Simulation summary

When the (31-40) MoTe surface [No. 176] is calculated with PBEsol, the E_vac − EF is 4.89 eV.
When the (001) RhMg₂Ca surface [No. 62] is calculated with r²SCAN, the E_vac − EF is 3.26 eV.
When the (10-14) surface of Sc17HfB36 [R-3m] is calculated with r²SCAN, the E_vac − EF is 3.90 eV.
We ran r²SCAN on the (110) surface of GdTl [P4/mmm] and found that its E_vac − EF is 3.29 eV.
We ran LDA on the (151) surface of Nb10C7 [C2/m] and found that its E_vac − EF is 4.08 eV.
We ran r²SCAN on the (001) YCa₈ surface [No. 139] and found that its E_vac − EF is 2.80 eV.
We ran r²SCAN on the (10-10) AlV₃C₂ surface [No. 194] and found that its E_vac − EF is 4.26 eV.
We ran PBEsol on the (110) beta-tantalum surface [No. 136] and found that its E_vac − EF is 4.29 eV. In the lab, Ta (bcc, Im-3m) shows a work function of 4.8 eV ((110) face).
We ran rVV10 on the (001) TaHfSe surface [No. 129] and found that its E_vac − EF is 4.18 eV.
We ran r²SCAN on the (0001) surface of osmium (Os) [No. 194] and found that its E_vac − EF is 5.34 eV. Experiment gives the (0001) surface of Os (P63/mmc) a work function of 5.59 eV (single crystal, (0001) face).
When the (110) surface of Ti3Cu4 [I4/mmm] is calculated with r²SCAN, the E_vac − EF is 4.43 eV.
When the (31-1) surface of La5AgTe4 [C2/m] is calculated with r²SCAN, the E_vac − EF is 2.77 eV.
When the (010) Co₂FeEr₂ surface [No. 64] is calculated with r²SCAN, the E_vac − EF is 3.00 eV.
We ran r²SCAN on the (301) surface of titanium monoboride (TiB) [No. 62] and found that its E_vac − EF is 4.09 eV.
When the (001) surface of LaMg4Cu2 [P42/mnm] is calculated with r²SCAN, the E_vac − EF is 3.60 eV.
When the (112) Cu₄Pd₃Mn surface [No. 71] is calculated with r²SCAN, the E_vac − EF is 4.54 eV.